Computed values

Task: estimate the DFT (PBEsol) result for orthorhombic MgSiN2 (space group Pna21) (-1.2% biaxial strain in the (010) plane).
Answer: static dielectric constant 8.8
When unstrained MgSiN2 (Pna21) is measured, the static permittivity is 9.5 (powder).

Task: estimate the DFT (PBE) result for Pt<sub>2</sub>Cu<sub>3</sub> (space group R-3m, no. 166) (+2% biaxial strain parallel to (11-20), zero out-of-plane strain).
Answer: density of states within about 0.2 eV of the Fermi level 0.506 states/eV per atom and energy relative to the unstrained cell 10.84 meV/atom

Q: What does DFT (PBE) give for AlGa<sub>2</sub>P<sub>2</sub>As (space group I-4m2, no. 119)?
A: The elastic constant C13 is 51.29 GPa, the elastic constant C33 is 108.0 GPa and the elastic constant C44 is 59.50 GPa.

Task: estimate the DFT (PBE) result for Hf2CoNi3Si4 (space group C222).
Answer: magnetic moment 0.10 μB/atom

Q: What does DFT-LDA give for Ni (space group Fm-3m, no. 225)?
A: The elastic constant C12 is 212.7 GPa, the elastic constant C44 is 159.4 GPa, the largest spin moment on one atom is 0.573 μB, the Poisson's ratio (Hill average) is 0.309, the longitudinal speed of sound in a polycrystal is 6.460 km/s and the transverse speed of sound in a polycrystal is 3.394 km/s.
Measurements on Ni (Fm-3m) find a C12 of 150 GPa (10 MHz pulse-echo), a C44 of 124.7 GPa (single crystal, 293 K, adiabatic), an ordered moment of 0.62 μB (for Ni, neutron scattering), a Poisson's ratio of 0.31 (fcc), a longitudinal speed of sound of 5.6 km/s (298 K) and a transverse speed of sound of 3 km/s (approximate).

Q: What does TPSS give for willemite-II Si<sub>3</sub>N<sub>4</sub>?
A: The volume is 9.7 Å³/atom.
When Si3N4 (P63/m) is measured, the volume is 10.40 Å³/atom (295 K, diffraction).

Task: estimate the DFT (PBE) result for LiInSnO<sub>4</sub> (space group Pmc2<sub>1</sub>, no. 26) (remark: doubtful).
Answer: hole mass (harmonic mean over directions) 3.027 m_e

Task: estimate the DFT (PBEsol) result for CoNi<sub>4</sub>Cu<sub>5</sub> (space group P-6m2, no. 187) ((0001) plane strained biaxially by -1.5%).
Answer: density of states within about 0.2 eV of the Fermi level 0.886 states/eV per atom, spin polarisation near the Fermi level -23.40 %, largest spin moment on one atom 1.539 μB, energy relative to the unstrained cell 6.674 meV/atom and mean in-plane stress, positive in tension -6.843 GPa

Task: estimate the DFT (PBEsol) result for MgZn3S4 (space group Pm) (Pm order with 42% unlike pairs).
Answer: density 3.611 g/cm³ and mean distance to the nearest neighbour 2.332 Å

Task: estimate the rSCAN result for Ag (space group Fm-3m).
Answer: mean Fermi velocity 14.65 10⁵ m/s

Task: estimate the DFT (PBE) result for Lu<sub>2</sub>VCrO<sub>6</sub> (space group P4/mmm, no. 123).
Answer: density of states within about 0.2 eV of the Fermi level 0.319 states/eV per atom, spin polarisation near the Fermi level 34.08 % and largest spin moment on one atom 2.542 μB

Task: estimate the MACE-MPA-0 (machine-learned potential) result for LaScAl<sub>2</sub>O<sub>6</sub> (space group Imm2, no. 44).
Answer: lowest optical phonon at the zone centre (negative if imaginary) -116.9 cm⁻¹

Task: estimate the PBE+D3 result for demicheleite-(Br) (BiSBr) ((100) plane strained biaxially by -1.5%).
Answer: volume 27.4 Å³/atom
Experimentally, unstrained BiSBr (Pnma) has a volume of 26.00 Å³/atom (diffraction).

Task: estimate the LAK result for Y<sub>6</sub>ScInN<sub>8</sub> (space group R-3m, no. 166).
Answer: electron effective mass 0.38 m_e

Task: estimate the DFT (PBEsol) result for LuInGa<sub>2</sub>O<sub>6</sub> (space group P-3m1, no. 164).
Answer: elastic constant C33 267.3 GPa, elastic constant C44 100.2 GPa, Poisson's ratio (Hill average) 0.315, longitudinal speed of sound in a polycrystal 6.240 km/s, transverse speed of sound in a polycrystal 3.244 km/s and elastic Debye temperature 476.8 K

Q: What does MS2 give for SnSiO4 (space group P63mc)?
A: The electron effective mass is 0.48 m_e.

Task: estimate the TPSS result for CsSrI<sub>3</sub> (space group Pm-3m, no. 221).
Answer: electron effective mass 0.34 m_e

Q: What does DFT (PBEsol) give for a sheet of VSSe?
A: The mean distance to the nearest neighbour is 2.375 Å, the height between the outermost atoms is 3.062 Å, the lattice constant a is 3.200 Å and the mean distance from the V site to its 6 nearest neighbours is 2.401 Å.

Q: What does GFN1-xTB (tight binding) give for WS<sub>2</sub> (space group P6<sub>3</sub>/mmc, no. 194) (+1.5% strain applied along the [1-100] axis)?
A: The electron effective mass is 0.57 m_e.

Q: What does TPSS give for TlBiMo<sub>2</sub>O<sub>6</sub> (space group Pmm2, no. 25)?
A: The calculated band gap is 0.00 eV.

Q: What does DFT (PBEsol) give for SnGe<sub>2</sub>Si<sub>5</sub> (space group P3m1, no. 156)?
A: The volume is 22.2 Å³/atom.

Task: estimate the DFT-LDA result for Hf<sub>2</sub>TiGeO<sub>8</sub> (space group P2/m, no. 10) (fixed Hf<sub>2</sub>SnGeO<sub>8</sub> cell).
Answer: calculated smallest direct gap 1.977 eV

Q: What does PET-OMat-S (machine-learned potential) give for In5P3As2 (space group R3m)?
A: The volume is 27.7 Å³/atom.

Task: estimate the GLLB-SC result for P4S5 (space group P21/m) (remark: doubtful).
Answer: electron effective mass 0.91 m_e